First-principles data

- half-Heusler NiErSb in F-43m, No. 216, -1% (110) biaxial strain: MACE-MPA-0 (machine-learned potential) volume 20.8 Å³ per atom; vs measured: unstrained NiErSb (F-43m): volume = 20.55 Å³/atom (diffraction)
- GaAlFeTa<sub>6</sub> in P-6, No. 174, ε_[0001] = -0.5%, uniaxial: PET-MAD-S 1.6 (machine-learned potential) volume 16.5 Å³ per atom